First-principles data

At the SCAN+rVV10 level, Zr3GeO8 (space group I-42m) shows a calculated widest gap near the Fermi level of 4.598 eV and a calculated gap between filled and empty levels of 4.598 eV.
At the r2SCAN50 level, V_S (q = 0) (site 2 of 3) in Hf2S3Se3Sn (space group P3m1) (63-atom cell) shows a calculated widest gap near the Fermi level of 3.654 eV and a calculated gap between filled and empty levels of 3.654 eV.
According to HSE06+D3(BJ), V_S (q = 0) (site 1 of 2) in P2S6Ti (space group R3) (36-atom cell) has a calculated widest gap near the Fermi level of 1.882 eV and a calculated gap between filled and empty levels of 1.882 eV.
According to HSE12, alpha-antimony telluride has a calculated widest gap near the Fermi level of 0.542 eV and a calculated gap between filled and empty levels of 0.542 eV. In the lab, it shows a band gap of 0.3 eV (tetradymite, 298 K).
At the HSE06 hybrid DFT level, Sb substituting for Zn (site 2 of 2) in Zn3Ta2O8 (space group C2/c) (1 in 6) shows a calculated widest gap near the Fermi level of 2.180 eV, a calculated gap between filled and empty levels of 1.563 eV, a net spin moment of the cell of 1 μB and a largest spin moment on one atom of 0.158 μB. As measured, undoped Zn3Ta2O8 (C2/c) has a band gap of 4.5 eV (powder, UV-Vis diffuse reflectance).
According to HSE06 hybrid DFT, V_Th (q = 0) (6-fold site) in Th3N4 (thorium(IV) nitride) (space group R-3m) (28-atom cell) (remark: doubtful) has a calculated widest gap near the Fermi level of 1.486 eV, a net spin moment of the cell of 4 μB and a largest spin moment on one atom of 0.289 μB. Experimentally, undoped Th3N4 (R-3m) has a band gap of 1.7 eV.
At the DD-RSH-CAM level, Ge2N2O (space group Cm) shows a calculated widest gap near the Fermi level of 5.748 eV and a calculated gap between filled and empty levels of 5.748 eV.
According to HSE06@PBE, Rb substituting for K (next to 3 As, 6 K and 1 P) in K4ZnAsP (space group R3m) (1 in 16) has a calculated widest gap near the Fermi level of 1.484 eV and a calculated gap between filled and empty levels of 1.484 eV.
At the HSE06+D3(BJ) level, Mo4S7Te (space group Cm) shows a calculated widest gap near the Fermi level of 1.018 eV and a calculated gap between filled and empty levels of 1.018 eV.
According to HSE06 hybrid DFT, Si substituting for Ge in PdGeS3 (space group C2/m) (1 in 6) has a calculated widest gap near the Fermi level of 2.259 eV and a calculated gap between filled and empty levels of 2.259 eV.
According to HSE06 hybrid DFT, V_Ba (q = 0) (site 1 of 2) in Ba3In2O9W (space group P-3m1) (45-atom cell) has a calculated widest gap near the Fermi level of 3.167 eV, a calculated gap between filled and empty levels of 0.000 eV, a net spin moment of the cell of 2 μB and a largest spin moment on one atom of 0.331 μB.
At the optB88-vdW level, Lu2O2S (lutetium oxysulfide) (space group P-3m1) shows a calculated widest gap near the Fermi level of 2.913 eV and a calculated gap between filled and empty levels of 2.913 eV. In the lab, Lu2O2S (P-3m1) shows a band gap of 4.48 eV (powder, diffuse reflectance).
At the HSE06 hybrid DFT level, S_N (site 3 of 3) in CGa3N3Si (space group Pm) (1 in 12) shows a calculated widest gap near the Fermi level of 3.471 eV and a calculated gap between filled and empty levels of 0.000 eV.
According to HSE06 hybrid DFT, a two-dimensional structure of HfSe8Ti2Zr has a calculated widest gap near the Fermi level of 0.654 eV and a calculated gap between filled and empty levels of 0.654 eV.
According to HSE06 hybrid DFT, Mn_Ti in tetragonal lead titanate (1 in 8) has a calculated widest gap near the Fermi level of 2.130 eV, a calculated gap between filled and empty levels of 2.130 eV, a net spin moment of the cell of 3 μB and a largest spin moment on one atom of 2.878 μB.
According to HSE06 hybrid DFT, Sc_Nb in cubic pyrochlore calcium pyroniobate (1 in 8) has a calculated widest gap near the Fermi level of 3.258 eV, a calculated gap between filled and empty levels of 0.773 eV, a net spin moment of the cell of 2 μB and a largest spin moment on one atom of 0.462 μB. As measured, undoped Ca2Nb2O7 (phase not stated) has a band gap of 4.3 eV (powder).